First-principles data

Co (Fm-3m) by DFT-LDA -> stiffness matrix element C12 216.9 GPa, stiffness matrix element C44 173.6 GPa, largest on-site spin moment 1.660 μB [measured: C12 160 GPa (298 K), C44 92 GPa (298 K); Co (cubic close-packed (fcc), nanocrystalline, Fm-3m): ordered moment 1.8 μB (film, 21.6 nm, for Co, 300 K, SQUID magnetometry)]
gamma-nickel by DFT (PBEsol) -> stiffness matrix element C12 183.1 GPa, stiffness matrix element C44 148.9 GPa, largest on-site spin moment 0.653 μB [measured: C12 154.9 GPa (single crystal, 300 K), C44 124.2 GPa (single crystal, 298 K), ordered moment 0.6 μB (fcc, for Ni, 0 K, neutron diffraction)]